Simulation summary

Q: What does DFT-r2SCAN give for Li2TiGeO5 [P4/nmm]?
A: The ΔE$_f$ is -2.53 eV/atom.

When MnTe2 (Pa-3) is measured, the formation enthalpy is -124.7 kJ/mol (powder, 298 K, EMF with liquid electrolyte).
Q: What does SCAN give for pyrite-type manganese ditelluride [Pa$\bar{3}$]?
A: The ΔE$_f$ is -0.32 eV/atom.

Task: estimate the revPBE result for orthorhombic PdSe2 [Pbca] (remark: it relaxed far from the starting structure).
Answer: ΔE$_f$ -0.28 eV/atom

Task: estimate the MS2 result for BiRbGeS$_4$ [P2$_1$/c].
Answer: ΔE$_f$ -0.72 eV/atom

Task: estimate the DFT (LDA) result for n = 2 Ruddlesden–Popper Ti$_2$Sr$_3$O$_7$.
Answer: ΔE$_f$ -3.49 eV/atom

Measurements on Rh2Y (Fd-3m) find a formation enthalpy of -196 kJ/mol, or -0.678 eV per atom (by direct-synthesis calorimetry).
Q: What does r2SCANh give for cubic Laves phase Rh$_2$Y?
A: The ΔE$_f$ is -0.83 eV/atom.

Experimentally, SnSe2 (P-3m1) has a formation enthalpy of -120 kJ/mol (298 K, thermochemical tables).
Task: estimate the rVV10 result for CdI2-type stannic selenide.
Answer: ΔE$_f$ -0.30 eV/atom

Experiment gives Al2Fe3Si3O12 (Ia-3d) a formation enthalpy of -5249.8 kJ/mol (almandine, 298 K, calorimetry).
Task: estimate the BLYP result for almandine (Al$_2$Fe$_3$Si$_3$O$_{12}$).
Answer: ΔE$_f$ -2.31 eV/atom

Task: estimate the DFT-r2SCAN result for delta-NaAsSe$_2$.
Answer: ΔE$_f$ -0.66 eV/atom

In the lab, Ni2P (P-62m) shows a formation enthalpy of -44 kcal/mol, or -0.636 eV/atom (298 K).
Q: What does MACE-MPA-0 (a learned potential that was trained on PBE), at its own relaxed structure and not DFT's give for Ni2P [P-62m]?
A: The ΔE$_f$ is -0.49 eV/atom.

Experimentally, CsPbI3 (Pnma) has a formation enthalpy of -538.9 kJ/mol (solution calorimetry in DMSO).
Q: What does vdW-DF2 give for δ-caesium lead triiodide?
A: The ΔE$_f$ is -1.14 eV/atom.

Q: What does rVV10 give for AuCu3-type In$_3$Tm?
A: The ΔE$_f$ is -0.33 eV/atom.